Calculated properties

Crystal	Space group	Case	Theory	Remark	Result	lab value
BaLuLiTe3	P21/m	-	r2SCAN0	-	calculated minimum direct energy gap 2.463 eV	-
KPH	P1, No. 1	-3% uniaxial deformation along [100]	evGW0@r2SCAN	-	calculated minimum direct energy gap 3.846 eV	-
Mg2ZnHgSe4	Cm, No. 8	-2% uniaxial deformation along [100]	BEEF-vdW	-	calculated minimum direct energy gap 1.056 eV	-
InGaMgSe4	R3m	-	HISS	-	calculated minimum direct energy gap 0.828 eV; direction-averaged hole mass mh (harmonic mean) 0.553 m_0	-
Zr3TiO8	P-43m, No. 215	pressurized to 2.5 GPa	HSE06	-	calculated minimum direct energy gap 5.241 eV	-
Ruddlesden-Popper Ba4Zr3S10	I4/mmm, No. 139	-1.5% uniaxial deformation along [110]	r2SCAN	-	calculated minimum direct energy gap 1.046 eV	-
GaAl3P2As2	Amm2, No. 38	(010) in-plane biaxial strain of -1.6%	HSE06	-	calculated minimum direct energy gap 1.898 eV; E_strain 6.107 meV/atom; average in-plane stress (σxx + σyy)/2 (tensile > 0) -2.853 GPa	-
CsScSSe	R3m, No. 160	-	DD-PBE0	-	calculated minimum direct energy gap 3.165 eV	-
AsTe2	C2/m, No. 12	-	HSE06+D3(BJ)	doubtful: the k-points may have missed a band edge, or a crossing of bands	calculated minimum direct energy gap 0.679 eV	-
KNbO3	P4mm	-	evGW@r2SCAN	-	calculated minimum direct energy gap 4.513 eV	-
LiNbS2	P-6m2	-	LDA	-	calculated minimum direct energy gap 1.021 eV	-
wurtzite GaP	P6_3mc, No. 186	pressurized to 2 GPa	PBEsol	-	calculated minimum direct energy gap 1.359 eV	GaP (P63mc): band gap 2.19 eV (nanostructure, film, 10 K, photoluminescence excitation)
Pb2TiO4	I4/mmm, No. 139	-	PBEsol	-	calculated minimum direct energy gap 1.376 eV	-
Al3GaBP5	Cm, No. 8	-2% uniaxial deformation along [001]	HSE06	-	calculated minimum direct energy gap 1.748 eV; E_strain 2.805 meV/atom; stress along the uniaxial loading direction (positive for tension) -2.371 GPa	-
Rb4NaLiB2P4	Cm, No. 8	same cell size and shape as K4NaLiB2P4	GW (G0W0@HSE06)	-	calculated minimum direct energy gap 3.302 eV; median optical excitation energy 6.513 eV	-
hexagonal BN	-	-	WC	-	calculated minimum direct energy gap 3.497 eV	BN (hexagonal (layered), P63/mmc): smallest direct gap 6.42 eV (film, 300 K, photocurrent excitation spectroscopy)
coronene (C24H12)	-	-	rev-vdW-DF2	-	calculated minimum direct energy gap 2.489 eV	C24H12 (P21/c): optical gap 2.8 eV (film, 100 nm, electron energy-loss spectroscopy)
Ba4Hf3S10	I4/mmm, No. 139	under +3.6% shear between [100] and [001]	r2SCAN	-	calculated minimum direct energy gap 1.281 eV	-
Rb2TeBr2Cl2I2	C2/m, No. 12	-	evGW0@r2SCAN	-	calculated minimum direct energy gap 3.946 eV	-
In3Se2S	P3m1	at 1.5 GPa	HSE06+D3	-	calculated minimum direct energy gap 1.332 eV	-
PbCd4Te5	R3m, No. 160	-	evGW@r2SCAN	-	calculated minimum direct energy gap 1.779 eV	-
NbF5	P4/n, No. 85	pressurized to 3 GPa	DD-r2SCANH	-	calculated minimum direct energy gap 9.740 eV	-
C12H12N2Te2	P-1	+1.2% uniaxial strain along [001]	HSE06+D3(BJ)	-	calculated minimum direct energy gap 2.142 eV	-
PbSnSb2O8	C2/m, No. 12	-	B3PW91	-	calculated minimum direct energy gap 3.409 eV	-
Ga2Al4As5P	P3m1	-	evGW0@r2SCAN	-	calculated minimum direct energy gap 2.188 eV	-
WOBr4	I4, No. 79	(001) in-plane biaxial strain of -2.25%	HSE06	-	calculated minimum direct energy gap 1.728 eV	-
Cs2SeO3	P321, No. 150	-	evGW@r2SCAN	-	calculated minimum direct energy gap 7.284 eV	-
Mg2Al2Te5	P-3m1, No. 164	-	HSE06+D3(BJ)	-	calculated minimum direct energy gap 1.573 eV	-
hexagonal ZnTe	P6_3mc, No. 186	(10-10) in-plane biaxial strain of -0.8%	HSE06	-	calculated minimum direct energy gap 2.218 eV; direction-averaged hole mass mh (harmonic mean) 0.323 m_0; E_strain 1.200 meV/atom; average in-plane stress (σxx + σyy)/2 (tensile > 0) -0.755 GPa	ZnTe (P63mc): band gap 2.3 eV (nanostructure, micro-photoluminescence of single nanowires at room temperature); unstrained ZnTe (zincblende, F-43m): hole mass 0.65 m_e (300 K)
Sc6SeTe8	P3m1	+2% biaxial strain in the (0001) plane, other dimensions held	rev-vdW-DF2	-	calculated minimum direct energy gap 0.966 eV	-
Ca3SiO5	I4/mcm, No. 140	-	HSE06	-	calculated minimum direct energy gap 5.923 eV	-
brannerite-type ZnV2O6	C2/m	-	B3LYP	-	calculated minimum direct energy gap 3.897 eV	smallest direct gap 2.6 eV (powder, diffuse reflectance)